Na₂SnSe₃ (space group No. 14)
functional: HSE06
calculated minimum direct energy gap: 2.30 eV
calculated E_gap with SO coupling: 2.23 eV

Al₅C₃N (space group No. 186), compare: mixture
functional: RPBE
V_RPBE: 11.71 Å^3/atom
ΔEf (RPBE): -0.273 eV atom⁻¹
lab value: volume 11.22 Å³/atom (diffraction)

K3Au3Sb2 (space group R-3m)
functional: r²SCAN+rVV10
magnetization M: 0.00 μB/atom

paraelectric lanthanum borogermanate
functional: r²SCAN+U, at the ground state's structure
estimated energy of the trivalent cerium 5d state below the bottom of the conduction band: -0.05 eV

Zn₃Ta₂O₈ (space group No. 15)
functional: G₀W₀@r²SCAN (with r²SCAN's spin-orbit coupling added)
calculated min. direct gap (G0W0, incl. SOC): 5.85 eV
lowest direct bandgap relative to the fundamental bandgap (one-shot GW with spin-orbit interaction): 0.05 eV

MgCdTe2 (space group P-4m2), neutral Te vacancy
functional: r²SCAN+rVV10
total magnetic moment change ΔM upon vacancy formation: 0.00 Bohr magnetons

Pt₄Te₃I₄ (space group No. 2)
functional: HSE06+D3
magnetization M: 0.00 μB/atom

Mg₂VRh₅B₂ (space group No. 127)
functional: r²SCAN+rVV10
density ρ: 8.38 g cm⁻³
E_compound − E_competing phases: 7 meV/atom
atomization energy per atom: 5.60 eV atom⁻¹
density of states at the Fermi level: 0.27 per eV per atom